| Crystal | Space group | Case | Theory | Result | measured |
|---|---|---|---|---|---|
| tetragonal Cu2HgI4 | - | +3% uniaxial strain parallel to [001] | PBEsol | volume 32 Å³ per atom | unstrained Cu2HgI4 (I-42m): volume = 32.45 Å³/atom (diffraction) |
| rhombohedral ordered Ge0.25Si0.75 | #148 | - | optB86b-vdW | density of states within about 0.2 eV of the Fermi level 0.102 states/eV per atom | - |